Calculated properties

formula, space group, case, theory, calculated band-gap energy [eV], measured
bcc Nb, -, under 6 GPa pressure, WC, 0.0, "Nb (Im-3m) at ambient pressure: band gap 0 eV (a metal, no gap)"
h-BN, -, ε_biax = -1.5% in the (0001) plane, rev-vdW-DF2, 3.6, "unstrained BN (hexagonal, P63/mmc): band gap 5.8 eV (298 K)"
Ga3Al3P4As2, Pmm2, +2% uniaxial strain along [010], DFT-r2SCAN, 1.6, -
trigonal LaScO3, "P3m1, No. 156", under 4.5 GPa pressure, DFT-r2SCAN, 4.0, LaScO3 (Pnma) at ambient pressure: band gap 6.0 eV (onset of optical conductivity)
orthorhombic Hf2GeSiO8, "Pmmm, No. 47", -, HSE06@PBE, 3.4, -
CuAu-ordered Ga2AsP, -, ε_biax = -3% in the (001) plane, PBE0@PBE, 2.2, "unstrained Ga2AsP (alloy, F-43m): band gap 2.0 eV (300 K)"
trigonal CaCdZnS3, "P3m1, No. 156", ε_biax = -2% in the (0001) plane, DFT-PBE, 1.5, -
4H-ZnS, "P63mc, No. 186", ε_biax = +0.75% in the (0001) plane, r²SCANh, 3.5, "unstrained ZnS (4H, P63mc): band gap 3.85 eV"